Simulation summary

crystal, symmetry, case, theory, remark, result, experiment
cobalt digermanide, C2/m, -, HSE06, -, density of states within about 0.2 eV of the Fermi level 0.326 states/eV per atom, -
Ge3AsO4F3, P1, -, GW (G0W0@HSE06), -, computed band gap 6.61 eV, -
ordered Cs1.5Na1.5P, P3m1, -, r²SCAN, -, formation energy -0.35 eV per atom, -
FeBiO (iron bismuth oxide), R-3m, -, AM05, -, net magnetic moment 1.28 μB per atom, -
Mn2NiSn3 intermetallic, Cmmm, -, HSE06, -, formation energy -0.04 eV per atom, -
RbK2Cu3Bi2 intermetallic, R-3m, -, LDA, -, computed band gap 1.13 eV, -
NbCr5, Cmmm, -, r²SCAN, -, density of states within about 0.2 eV of the Fermi level 0.595 states/eV per atom, -
Fe2Pt7, P-31m, -, EAM (force field), without LO-TO splitting, highest zone-center phonon frequency 212 cm⁻¹, -
In3PAsSb, Pm, +2% biaxial strain in the (001) plane, PBEsol, -, "energy relative to the unstrained cell 7.637 meV/atom; mean in-plane stress, positive in tension 2.046 GPa", -
TiFe2Sn intermetallic, P4/mmm, on the lattice of TiFe2Al, r²SCAN, -, net magnetic moment 0.00 μB per atom, -
NbCu2Al intermetallic, P4/mmm, -, PET-OMat-S (machine-learned potential), without LO-TO splitting, highest zone-center phonon frequency 283 cm⁻¹, -
CaFe5 intermetallic, P6/mmm, -, LDA, doubtful: it includes the strain energy of another functional's geometry, formation energy 0.34 eV per atom, -
K2CdSnI6 (potassium cadmium tin iodide), R3, -2% biaxial strain in the (0001) plane, HSE06, -, "computed smallest direct gap 2.362 eV; hole mass (harmonic mean over directions) 0.701 m_e; energy relative to the unstrained cell 2.934 meV/atom; mean in-plane stress, positive in tension -0.537 GPa", -
scandium oxide, C2/m, -, r²SCAN, -, computed smallest direct gap 4.471 eV, "Sc2O3 (bixbyite, Ia-3): band gap 6.3 eV"
Ba2AgIn4Al3 intermetallic, P-4m2, -, HSE06, doubtful, density of states within about 0.2 eV of the Fermi level 0.280 states/eV per atom, -
Ge2Sn3C3, Pm, +1.5% uniaxial strain along [100], LAK, -, "density of states within about 0.2 eV of the Fermi level 0.036 states/eV per atom; energy relative to the unstrained cell 1.725 meV/atom; uniaxial stress, positive in tension 1.976 GPa", -
HfZr3STe7, P3m1, at 4.5 GPa, r²SCAN+D3(BJ), -, density of states within about 0.4 eV of the Fermi level 0.283 states/eV per atom, -
SrMgAl4, F-43m, -, PBEsol, without LO-TO splitting, highest zone-center phonon frequency 343 cm⁻¹, -
CaB2O3F2, P31m, -, WC, -, hole mass (harmonic mean over directions) 1.652 m_e, -
PbCd2HgSe4 (lead cadmium mercury selenide), Aem2, -, HSE06, -, volume 31.7 Å³ per atom, -
stannite copper zinc germanium selenide, -, +3% uniaxial strain along [110], r²SCAN+rVV10, -, volume 21.7 Å³ per atom, unstrained Cu2ZnGeSe4 (I-42m): volume 21.73 Å³/atom (diffraction)
Ti3Co2Au3 intermetallic, P-62m, +1.12% shear strain between [11-20] and [0001], r²SCAN-L, -, density of states within about 0.2 eV of the Fermi level 0.736 states/eV per atom, -
tetragonal calcium titanate, -, "+1.5% uniaxial strain along [110], other dimensions held", PBEsol, doubtful, hole mass (harmonic mean over directions) 1.988 m_e, -
Zr3Rh2Ga4, P-6, at 4 GPa, HSE06, -, density of states within about 0.2 eV of the Fermi level 0.217 states/eV per atom, -